DFT results

Formula & Space group & System & Theory & Remark & Result & experiment \\
\hline
ordered Hf$_{0.25}$Zr$_{0.75}$S$_{2}$ & I$\bar{4}$2m, #121 & - & DFT-r2SCAN & - & electron effective mass 0.33 m_e & - \\
PbZrCSe & R3m, #160 & - & rev-vdW-DF2 & - & formation energy -0.01 eV/atom & - \\
NbW6MoPt4 & Pm & - & SevenNet-l3i5 (machine-learned potential) & without LO-TO splitting & highest zone-center phonon 187 cm-1 & - \\
BaLaAlO$_{4}$ & I4mm, #107 & - & SevenNet-0 (machine-learned potential) & - & elastic constant C44 57.69 GPa; Poisson's ratio (Hill average) 0.293; longitudinal speed of sound in a polycrystal 5.631 km/s; transverse speed of sound in a polycrystal 3.045 km/s; elastic Debye temperature 420.5 K & - \\
α-SnCN2H5I3 & Amm2 & +3% uniaxial strain along [010] & mBJ & - & electron effective mass 0.25 m_e & - \\
gallium(III) antimonide & P4/mmm, #123 & keeping the AlSb lattice & MACE-MPA-0 (machine-learned potential) & without LO-TO splitting & highest zone-center phonon 107 cm-1 & unstrained GaSb (zinc blende, F-43m): highest zone-centre phonon = 225.6 cm⁻¹ (Raman scattering) \\
lutetium(III) fluoride & P$\bar{3}$m1, #164 & ε_[0001] = -3.6%, uniaxial & PBE+D3 & - & energy relative to the unstrained cell 19.78 meV/atom; uniaxial stress, positive in tension -13.18 GPa & - \\
zinc(II) chloride & R$\bar{3}$m, #166 & - & rev-vdW-DF2 & - & elastic constant C33 28.36 GPa; elastic constant C44 6.19 GPa; Poisson's ratio (Hill average) 0.293 & - \\
ferroelectric lithium metaniobate & R3c, #161 & +3% (0001) biaxial strain & PET-MAD-S 1.6 (machine-learned potential) & - & energy relative to the unstrained cell 11.91 meV/atom; mean in-plane stress, positive in tension 5.574 GPa & - \\
Sc$_{3}$Ga$_{5}$BAl$_{3}$N$_{12}$ & P31m, #157 & -1% (10$\bar{1}$0) biaxial strain & DFT-r2SCAN & - & volume 11.2 Å³/atom & - \\
InAsAlN$_{3}$ & P2$_{1}$, #4 & - & DFT-PBEsol & doubtful & electron effective mass 0.58 m_e & - \\
YSc$_{2}$In$_{2}$N$_{5}$ & Imm2, #44 & ε_[100] = +0.5%, uniaxial & DFT (LDA) & - & computed band gap 0.87 eV & - \\
SrCdZnAs$_{2}$ & P3m1, #156 & +3% (0001) biaxial strain & DFT-PBEsol & without LO-TO splitting & highest zone-center phonon 176 cm-1 & - \\
Ti3CN2 & C2/m & - & PET-OMat-S (machine-learned potential) & - & volume 9.8 Å³/atom & - \\
Al$_{2}$PBi & R3m, #160 & keeping the Al$_{2}$PSb lattice & DFT-PBEsol & - & mean distance to the nearest neighbour 2.439 Å; mean distance from the Bi site to its 4 nearest neighbours 2.633 Å & - \\
TlGaBi2 & P4/mmm & at 3 GPa & WC & doubtful & density of states within about 0.2 eV of the Fermi level 0.434 states/eV per atom & - \\